DFT results

| compound | symmetry | system | functional | ionisation energy [eV] | lab value |
|---|---|---|---|---|---|
| Mg4GeN4 | P-1, No. 2 | (111) surface plane | r²SCAN | 4.61 | - |
| NaGaSiO4 | Pna21 | (010) surface | r²SCAN | 6.52 | - |
| Ca2GaPN4 | I-4, No. 82 | (100) surface plane | r²SCAN | 4.90 | - |
| Ni2FeO2(BO3) | Pbam | (201) surface | r2SCAN+U | 5.49 | - |
| In2TeSe2 | I41md | (100) surface | r²SCAN | 5.40 | - |
| SrAl4O7 | C2/c, No. 15 | (100) surface plane | r²SCAN | 5.48 | - |
| ilmenite-type NiMnO3 | R-3 | (0001) surface | r2SCAN+U | 5.78 | - |
| K3As2Te4 | C2/c, No. 15 | (111) surface plane | r²SCAN | 4.40 | - |
| Hg5Ga2Se8 | I-4m2, No. 119 | (001) surface plane | r2SCAN+rVV10 | 5.61 | - |
| KCuSc2Se4 | Cmcm, No. 63 | (130) surface plane | r2SCAN+rVV10 | 4.67 | - |
| CsLuCdTe3 | Cmcm | (010) surface | r²SCAN | 2.73 | - |
| SiPN3 | P21, No. 4 | (10-1) surface plane | r²SCAN | 7.04 | - |
| Ba2YAg5S6 | C2/m, No. 12 | (31-1) surface plane | r²SCAN | 4.74 | - |
| PbPo | Fm-3m, No. 225 | (100) surface plane | r²SCAN | 4.62 | - |
| Sr3CaRu2O9 | P21/c, No. 14 | (101) surface plane | r²SCAN | 3.42 | - |
| Ca7V3N9 | P21/m, No. 11 | (101) surface plane | r²SCAN | 2.92 | - |
| CaZn2P2 | P-3m1, No. 164 | (10-11) surface plane | r²SCAN | 4.01 | CaZn2P2 (P-3m1): ionisation energy = 5 eV (powder, photoelectron yield spectroscopy) |
| AgCdInS3 | Cm, No. 8 | (010) surface plane | r2SCAN+rVV10 | 6.06 | - |
| In3AsTe3 | Cm, No. 8 | (010) surface plane | r2SCAN+rVV10 | 5.07 | - |
| CaZn2F6 | Pbcn, No. 60 | (311) surface plane | r²SCAN | 8.08 | - |
| Na2Zn2S3 | P21/c, No. 14 | (10-2) surface plane | r²SCAN | 4.87 | - |
| CdZnTe2 | I-42d, No. 122 | (110) surface plane | r²SCAN | 5.48 | - |
| AgHg2AlS4 | I-42m, No. 121 | (001) surface plane | r²SCAN | 5.75 | - |
| Ca3Ga2O6 | I4/mmm, No. 139 | (101) surface plane | r²SCAN | 5.38 | - |
| CsCuO | Cmcm, No. 63 | (110) surface plane | r²SCAN | 1.59 | - |
| BaGa2As2 | P2/m | (210) surface | r²SCAN | 3.36 | - |
| Ca2Zn(PO4)2 | C2/m, No. 12 | (001) surface plane | r²SCAN | 7.30 | - |
| AgZn2GaO4 | I-42m, No. 121 | (101) surface plane | r²SCAN | 5.86 | - |
| Ga2SiSe | Pna21, No. 33 | (110) surface plane | r²SCAN | 4.78 | - |
| Ag2HfTe3 | C2/m, No. 12 | (20-1) surface plane | r2SCAN+rVV10 | 5.11 | - |
| Zn4TeSe3 | R3m, No. 160 | (11-20) surface plane | r2SCAN+rVV10 | 5.61 | - |
| α-Ga2O3 | R-3c | (0001) surface | r²SCAN | 7.01 | - |